Calculated properties

At the r²SCAN level, cubic ordered Hf$_{0.75}$Ti$_{0.25}$N (Pm$\bar{3}$m, #221) (+2.4% [111] uniaxial strain, lateral dimensions fixed) shows a density of states within about 0.2 eV of the Fermi level of 0.366 states/eV per atom.
According to MACE-MPA-0 (machine-learned potential), OsSi (Pm-3m) (+4.5% shear strain between [110] and [001]) (remark: without LO-TO splitting) has a highest zone-center phonon frequency of 253 cm-1.
According to GGA-PBEsol, rhombohedral Ca$_2$ZrSnO$_6$ (R3m, #160) (same cell size and shape as Pb$_2$ZrSnO$_6$) has a mean distance to the nearest neighbour of 2.107 Å and a mean distance from the Ca site to its 3 nearest neighbours of 2.395 Å.
According to MACE-MPA-0 (machine-learned potential), orthorhombic Fe$_5$Co$_3$Ni$_2$ (Cmmm, #65) (remark: doubtful: it relaxed to a cell whose proportions differ from the given one's by over 8%) has a volume of 11.7 Å³/atom.
According to MACE-MPA-0 (machine-learned potential), orthorhombic CaHf$_2$O$_5$ (Cmcm, #63) (-0.75% isotropic strain within the (001) plane) has a volume of 14.7 Å³/atom.
According to GGA-PBE, tetragonal IrCoAl$_2$ (P4/mmm, #123) (same cell size and shape as IrRhAl$_2$) has a net magnetic moment of 0.06 μB/atom.
According to GGA-PBE, 2H-gold (-0.8% isotropic strain within the (11$\bar{2}$0) plane) has a density of states within about 0.2 eV of the Fermi level of 0.317 states/eV per atom, a mean Fermi velocity of 12.26 10⁵ m/s and a mean in-plane stress, positive in tension of -0.228 GPa.
At the GGA-PBE level, orthorhombic zinc metasilicate (Imm2, #44) (remark: doubtful: it includes the strain energy of another functional's geometry) shows a formation energy of -2.06 eV/atom. Measurements on ZnSiO3 (phase not stated) find a formation enthalpy of -1260 kJ/mol, or -2.612 eV/atom (298 K).
According to GGA-PBEsol, monoclinic Fe$_3$Cu$_3$Se$_4$ (Cm, #8) has a density of states within about 0.2 eV of the Fermi level of 0.678 states/eV per atom, a spin polarisation near the Fermi level of -34.21 % and a largest spin moment on one atom of 2.180 μB.
At the GGA-PBE level, BaTi2O5 (C2) shows a calculated band gap of 2.18 eV. In the lab, it shows an optical gap of 3.4 eV (roughly, at an unstated temperature, from the optical absorption edge, on a single crystal).
At the GGA-PBEsol level, RhCu (Pm-3m) shows a formation energy of 0.18 eV/atom.
According to GFN1-xTB (tight binding), monoclinic WMoSSe$_3$ (Cm, #8) (remark: without LO-TO splitting) has a highest zone-center phonon frequency of 381 cm-1.